Simulation summary

WC run on PbTe in P63/mmc, uniaxial strain ∥ [0001]: +2%, transverse dimensions constant (remark: doubtful: the gap is so narrow that the bands may be crossed or inverted) finished: calculated minimum direct band gap = 0.217 eV; vs experiment: unstrained PbTe (rocksalt, Fm-3m): smallest direct gap = 0.32 eV (300 K)
rev-vdW-DF2 run on BiGaN in R-3m finished: ΔH_f = -0.08 eV atom⁻¹
PET-OMat-S (machine-learned potential) run on Co3AgCu3 in I4mm finished: bulk modulus B_0 = 148 GPa
WC run on LuNiSb in F-43m, on the lattice of ScNiSb finished: largest local spin magnetic moment μ_spin = 0.000 μB
optB88-vdW run on Nb2Mo2CN3 in P3m1, at 6 GPa finished: density of states within about 0.2 eV of the Fermi energy = 0.424 states/eV per atom
r²SCAN+rVV10 run on Ni3Co in P-6m2, under biaxial strain of +1.5% in the (0001) plane finished: mean atomic volume = 10.7 Å³/atom
r²SCAN run on TiZnCd2 in P4/mmm, on the lattice of TiZnIn2 (remark: doubtful) finished: bulk modulus B_0 = 73 GPa
r²SCAN run on ε-TiO, under biaxial strain of +0.75% in the (0001) plane finished: unit cell dimension a = 5.015 Å, lattice parameter c = 2.854 Å, mass density = 5.117 g/cm^3, ⟨d_NN⟩ = 2.016 Å, shortest Ti–X distance (X in the first shell) = 1.973 Å, longest Ti–neighbour distance in the first coordination sphere = 2.102 Å; vs experiment: unstrained TiO (P-62m): a = 4.994, c = 2.877 Å (single crystal, X-ray diffraction); unstrained TiO (phase not stated): density = 4.888 g/cm³ (298 K)
PET-OMAD-S (machine-learned potential) run on Si5Ge6C in Pm (remark: without LO-TO splitting) finished: highest-frequency Γ mode without LO–TO splitting = 628 cm⁻¹
r²SCAN run on Al3InAsSb3 in P3m1 finished: mean atomic volume = 29.2 Å³/atom
MS-PBEl run on Co5IrSc6 in Cmmm, +4.5% [001] uniaxial strain (remark: doubtful) finished: largest local spin magnetic moment μ_spin = 1.007 μB
GGA-PBEsol run on Mg2Fe3Al in R-3m finished: mass density = 4.776 g/cm^3, ⟨d_NN⟩ = 2.595 Å, unit cell dimension a = 4.911 Å, lattice parameter c = 12.14 Å, ⟨d⟩ from the Al site to its 6 NNs = 2.471 Å
PET-OMAD-S (machine-learned potential) run on ordered InAs0.5P0.5 in Imm2 finished: bulk modulus B_0 = 69 GPa
PET-OMat-S (machine-learned potential) run on La8As2Te4SeS in C2/m finished: ΔH_f = -1.74 eV atom⁻¹
r²SCAN run on In3Al3P2As3Sb in Pmm2 finished: mean atomic volume = 25.6 Å³/atom
PET-OMat-S (machine-learned potential) run on MoZrHfS6 in P-31c (remark: doubtful: it includes the strain energy of another functional's geometry) finished: configurational energy (P312 ordering taken as zero) = -3.487 meV atom⁻¹